Calculated properties

We ran DFT-PBEsol on cubic MgSn₃C in Pm3̄m and found that its reflectivity at 589 nm is 91.13 %, its refractive index at a wavelength of 589 nm is 0.728, its optical constant k at λ = 589 nm is 5.461, its refractive index at a wavelength of 193 nm is 0.373 and its optical constant k at λ = 193 nm is 1.908.

As measured, C16H22O8 (P-1) has a = 7.752, b = 9.354, c = 6.814 Å (293 K, X-ray diffraction, on the paper's own axes). When triclinic C₁₆H₂₂O₈ in P1̄ is calculated with rVV10 (remark: doubtful), the unit-cell parameter a is 6.521 angstrom.

We ran rev-vdW-DF2 on BaCu2Bi4 in Cmmm (on the lattice of BaAu2Bi4) (remark: doubtful) and found that its electronic density of states near the Fermi level (within about 0.2 eV) is 0.489 states/eV per atom.

We ran mBJ on tetragonal BaSc₂HfO₆ in P4/mmm (on the lattice of BaAl2HfO6) and found that its electron band mass is 0.58 mₑ.

When Sr2IrPtGa4 in Amm2 (+1.5% biaxial strain in the (001) plane) is calculated with DFT-PBEsol, the volume per atom is 21.5 Å³ per atom.

We ran MACE-MPA-0 (machine-learned potential) on orthorhombic Cr₂Pd₂AgAu₃ in Fmmm and found that its incompressibility is 133 GPa.

When orthorhombic C₆H₁₀N₂O₄ in Ibam is calculated with rVV10, the calculated E_g^dir is 1.481 eV.

When tetragonal La₂Ni₄GeSb₃ in P4̄m2 is calculated with revTPSS, the calculated bandgap is 0.00 eV.

We ran DFT-HSE06 on cubic Al₃Ga in Pm3̄m and found that its incompressibility is 73 GPa.

When AuAg2InSn4 in P-3m1 is calculated with DFT-PBEsol (remark: without LO-TO splitting), the top zone-centre optical mode is 175 cm⁻¹.

When rhombohedral Mn₆Te₅S in R3 is calculated with DFT-HSE06, the net spin moment is 0.00 Bohr magnetons per atom.

We ran r2SCAN+D4 on MgZn3O4 in Pmc21 and found that its electron band mass is 0.25 mₑ.

When Zn4InPbSi2As8 in Amm2 (-1% uniaxial strain along [010]) is calculated with DFT-r2SCAN, the volume per atom is 23.4 Å³ per atom.

When tetragonal NaNbWO₆ in P4̄2₁m is calculated with DFT-HSE06, the photon energy at which the absorption coefficient reaches 10 μm⁻¹ is 4.627 eV, the reflectivity at 589 nm is 13.32 %, the refractive index at a wavelength of 589 nm is 2.149, the optical constant k at λ = 589 nm is 0.000, the refractive index at a wavelength of 193 nm is 2.267 and the optical constant k at λ = 193 nm is 1.346.

We ran DFT (LDA) on orthorhombic TiPt₃Au₂ in Cmmm and found that its formation energy is -0.48 eV per atom.

We ran DFT-r2SCAN on tetragonal CaNb₂In₄ in I4/mmm and found that its volume per atom is 22.3 Å³ per atom.

When H4FeO2Cl2 in C2/m (-1.5% uniaxial strain along [001]) is calculated with DFT-PBEsol, the maximum atom-resolved spin moment is 3.533 μ_B and the tension-positive uniaxial stress is -0.580 GPa.

Experimentally, MnGe (P213) has a band gap of 0 eV (a metal, no gap). When MnGe in Pm-3m is calculated with DFT-PBEsol, the calculated bandgap is 0.00 eV.

When tetragonal V₄Ta₅ in I4/mmm (on the lattice of V4W5) is calculated with DFT-r2SCAN, the electronic density of states near the Fermi level (within about 0.2 eV) is 1.285 states/eV per atom.

We ran DFT-PBEsol on MnRh2Si in Fm-3m and found that its elastic-constant Debye temperature T_D is 296.6 K.

We ran WC on tetragonal CrPt₅ in P4/mmm (-1% biaxial strain in the (001) plane) and found that its net spin moment is 0.06 Bohr magnetons per atom.

We ran DFT-r2SCAN on monoclinic Sc₃CuAu in P2/m and found that its ⟨d⟩ from the Au site to its 11 NNs is 2.940 angstrom.

We ran SOGGA on tetragonal CoPt₄Fe₃ in I4/mmm (remark: not the ground state; doubtful) and found that its formation energy is -0.13 eV per atom.

We ran DFT-r2SCAN on monoclinic La₂YIn₃Se₆ in C2/m and found that its harmonic average of the effective mass of holes over crystal directions is 0.280 mₑ, its G_Hill is 20.01 GPa, its VRH Young's modulus is 51.05 GPa, its isotropic Poisson ratio (VRH) is 0.276 and its aggregate compressional wave velocity V_P is 3.484 km s⁻¹.

We ran PET-MAD-S 1.6 (machine-learned potential) on orthorhombic Zr₂Zn₃Al₃ in Pmmm and found that its G_Hill is 63.78 GPa, its VRH Young's modulus is 158.0 GPa, its isotropic Poisson ratio (VRH) is 0.239, its aggregate compressional wave velocity V_P is 5.682 km s⁻¹, its S-wave velocity of the polycrystalline material is 3.329 km s⁻¹ and its elastic-constant Debye temperature T_D is 431.0 K.

We ran PET-MAD-S 1.6 (machine-learned potential) on hexagonal BaAs in P6̄m2 and found that its minimum optical phonon frequency ω_min at the Γ point (imaginary modes negative) is 81.59 cm⁻¹.

We ran DFT-HSE06 on tetragonal BaAgPO₄ in P4̄2c and found that its photon energy at which the absorption coefficient reaches 10 μm⁻¹ is 7.015 eV, its reflectivity at 589 nm is 5.502 %, its refractive index at a wavelength of 589 nm is 1.613, its optical constant k at λ = 589 nm is 0.000, its refractive index at a wavelength of 193 nm is 1.768 and its optical constant k at λ = 193 nm is 0.104.

We ran DFT-r2SCAN on orthorhombic Fr₃CsBrCl₃ in Amm2 and found that its median photon energy of the optical transitions is 10.97 eV.

When rhombohedral Zr₃TiSe₈ in R3̄m (at 1 GPa) is calculated with DFT-r2SCAN (remark: doubtful: the gap is so narrow that the bands may be crossed or inverted), the calculated bandgap is 0.14 eV.

When tetragonal FeRuPt₄Ni₄ in P4mm (+0.75% biaxial strain in the (110) plane) is calculated with DFT-HSE06 (remark: doubtful), the volume per atom is 13.4 Å³ per atom.

When orthorhombic K₂AgAuS₂ in Pmmn is calculated with PET-OMat-S (machine-learned potential), the volume per atom is 26.0 Å³ per atom.

When orthorhombic Ba₂ZnPBi in Cmc2₁ (on the lattice of Ba2ZnAsBi) is calculated with DFT-PBEsol, the electronic density of states near the Fermi level (within about 0.2 eV) is 0.279 states/eV per atom.